Computed values

PdCrF6 in R-3
functional: r²SCAN+U
largest sphere-integrated spin magnetisation: 2.28 Bohr magnetons

U2RaNa2O7 in I4/mmm
functional: r²SCAN+U
largest sphere-integrated spin magnetisation: 0.87 Bohr magnetons

SnCuMn2Ge in Pmma
functional: r2SCAN
largest sphere-integrated spin magnetisation: 3.27 Bohr magnetons
E(best non-AM order) − E(best AM order): -88 meV per magnetic atom

MgCoSb in R-3m
functional: r2SCAN
largest sphere-integrated spin magnetisation: 1.12 Bohr magnetons

PdNiLa2O6 in R-3
functional: r²SCAN+U
largest sphere-integrated spin magnetisation: 1.61 Bohr magnetons

V4WFe in P4/mmm
functional: r2SCAN
largest sphere-integrated spin magnetisation: 2.26 Bohr magnetons

Np2MnTl2Se6 in C2/m
functional: r²SCAN+rVV10
largest sphere-integrated spin magnetisation: 4.41 Bohr magnetons

Al3Pd2Ce in P6/mmm
functional: r2SCAN
largest sphere-integrated spin magnetisation: 0.86 Bohr magnetons
measured: ordered moment = 0.38 μB (for Ce, neutron diffraction)

YCrSb3 in Pbcm
functional: r2SCAN
largest sphere-integrated spin magnetisation: 3.15 Bohr magnetons
E(best non-AM order) − E(best AM order): -65 meV per magnetic atom

Y2MnF8 in C2/m
functional: r²SCAN+U
largest sphere-integrated spin magnetisation: 4.38 Bohr magnetons

Ca3Mg2FeC6O18 in P-1
functional: r²SCAN+U
largest sphere-integrated spin magnetisation: 3.48 Bohr magnetons

V12Sn3P in Pmmm
functional: r2SCAN
largest sphere-integrated spin magnetisation: 1.19 Bohr magnetons